Calculated properties

fcc cobalt metal
functional: DFT (PBEsol)
volume: 10.4 Å^3/atom
experiment: volume = 11.13 Å³/atom (diffraction)

Ta₄Ir₅As₅ [I4̄]
functional: DFT-LDA
theoretical energy gap: 0.58 eV